Computed values

* L10 AlTi: PBE+D3 formation energy per atom -0.41 eV/atom; vs measured: formation enthalpy = -72.7 kJ/mol